Calculated properties

compound; symmetry; case; experiment; functional; remark; result
BaLaO; P4/nmm, no. 129; neutral La on the Ba site, 24-atom cell; -; PBEsol; doubtful: it relaxed to a cell whose proportions differ from the given one's by over 8%; DOS within ~0.4 eV of EF 1.295 states/eV per atom
Na4MgGe2Se6; C2, no. 5; -; -; SevenNet-l3i5 (machine-learned potential); -; average volume per atom 25.1 Å3/atom
Cr2Co; I4/mmm, no. 139; neutral vacant Co site, 27-atom cell; -; r2SCAN; -; "mean radial displacement of the defect's first coordination shell (positive outward) -0.027 Å; displacement d_max of the most displaced host atom 0.042 Å"
In7GaAs4Sb4; Pm; P substituting for As (site 4 of 4), 1 in 8; -; B3LYP; -; calculated ε(lowest unoccupied) − ε(highest occupied) 0.138 eV
RbKAg2Te2; P-3m1, no. 164; Co atom occupying an Ag lattice site, 1 in 8; -; r²SCAN+rVV10; -; substitutional energy 1.19 eV
ZrPt5Zn4; P4/mmm; -; -; LDA; -; DOS within ~0.2 eV of EF 0.353 states/eV per atom
Ca3Y; P4/nmm; neutral Ca vacancy (site 1 of 3), 32-atom cell, Ca-rich; -; SevenNet-l3i5 (machine-learned potential); -; formation enthalpy 0.67 eV
Sc5O2; C2/c, no. 15; C atom occupying an O lattice site, 25% C; -; PBEsol; -; DOS within ~0.4 eV of EF 1.091 states/eV per atom
MoRu4Co3; Cmm2; neutral Co vacancy (site 2 of 2), 32-atom cell; -; PBEsol; -; "mean radial displacement of the defect's first coordination shell (positive outward) 0.002 Å; displacement d_max of the most displaced host atom 0.059 Å"
Hf5Fe4Cu(101) surface; P4/mmm, no. 123; 9.1 Å film; -; r2SCAN; -; work function φ 3.90 eV
Ag9Cu(101) surface; P4/mmm, no. 123; 11.3 Å film; -; PBEsol; -; DOS within ~0.2 eV of EF 0.296 states/eV per atom
gamma-silicon nitride; Fd-3m, no. 227; Sb atom occupying a Si lattice site (4-fold site), 16.7% Sb; undoped Si3N4 (cubic spinel, Fd-3m): band gap 4.8 eV (powder, soft X-ray absorption and emission spectroscopy); HSE06; -; "calculated max. energy gap near EF 3.339 eV; calculated ε(lowest unoccupied) − ε(highest occupied) 0.000 eV"
Pt3In2; P63/mmc, no. 194; Sb atom occupying an In lattice site (site 3 of 3), 1 in 16; -; PBEsol; -; DOS within ~0.4 eV of EF 0.246 states/eV per atom
ZB gallium(III) arsenide; -; Na atom occupying a Ga lattice site, 1 in 16; -; PBEsol; -; substitutional energy 2.26 eV
K2Sb2STe2Se; P1, no. 1; -; -; r2SCAN; -; "harmonic average of the effective mass of holes over crystal directions 0.996 mₑ; K2Sb2SSe3–K2Sb2STe3 mixing energy (P1 endmembers as reference) 14.13 meV atom⁻¹"
LiCd2AlSe4; I-4, no. 82; Sn atom occupying an Al lattice site, 1 in 5; -; r2SCAN; -; substitutional energy 2.42 eV
Hf2Pt9Bi; P4/mmm; neutral Pt vacancy (site 3 of 4), 24-atom cell, from the pure elements; -; MACE-MPA-0 (machine-learned potential); -; formation enthalpy 1.98 eV
MgAg6Al; P-6m2, no. 187; neutral N interstitial, 24-atom cell, from the pure elements; -; r2SCAN; -; formation enthalpy 1.04 eV
In2Ti2O7(110) surface; C2/m, no. 12; 10.4 Å film; -; HSE06; -; calculated Eg 4.53 eV
Ra2AsI; R-3m, no. 166; neutral vacant I site, 28-atom cell; -; B3LYP; -; "calculated ε(lowest unoccupied) − ε(highest occupied) 0.868 eV; net spin magnetisation per cell 1 μB; max. atomic spin moment ms 0.011 μB"
Sr2CuSi; R3m, no. 160; Na atom occupying a Sr lattice site (site 2 of 2), 1 in 26; -; HSE06; -; substitutional energy 0.91 eV
Ti2Ta2C3(001) surface; C2/m, no. 12; 10.4 Å film; -; r2SCAN; -; surface energy per unit area 2.38 J m-2
MgRuCoSi; F-43m; (110) surface, 6.2 Å film; -; HSE06; -; work function φ 4.13 eV
Hf2ZrCo3; P4/mmm; -; -; PBEsol; doubtful; magnetic moment per atom 0.24 μ_B/atom
SrCaRuCuZn6; Cm, no. 8; -; -; PBEsol; -; formation energy per atom -0.09 eV per atom
FePt2Ni(100) surface; I-4m2, no. 119; 9.3 Å film; -; LDA; -; "DOS within ~0.2 eV of EF 1.254 states/eV per atom; spin polarization ratio near the Fermi energy -41.95 %; max. atomic spin moment ms 3.061 μB"
Sr3SSe2; P-3m1, no. 164; -; -; r2SCAN; -; average volume per atom 29.7 Å3/atom
LaCo2Zn5(010) surface; Immm, no. 71; 7.2 Å film; -; LDA; -; calculated Eg 0.00 eV
tetragonal copper cadmium germanium selenide; -; -; -; MS0; -; calculated ε(lowest unoccupied) − ε(highest occupied) 0.074 eV
La2AgCu3Al4; P-4m2, no. 115; neutral La on the Cu site (4-fold site), 30-atom cell, from the pure elements; -; HSE06; doubtful: it includes the strain energy of another functional's geometry; formation enthalpy 1.16 eV
Ti2Pd2InGa; P-6m2, no. 187; -; -; r2SCAN; -; "a 4.526 Å; unit cell dimension c 5.488 Å"
Fe2Rh3Cu(10-10) surface; P-3m1, no. 164; 7.2 Å film; -; HSE06; doubtful: the cells may differ in a second way, such as a distortion that only some of them made, so their differences needn't come from the stated change; magnetic moment per atom 1.63 μ_B/atom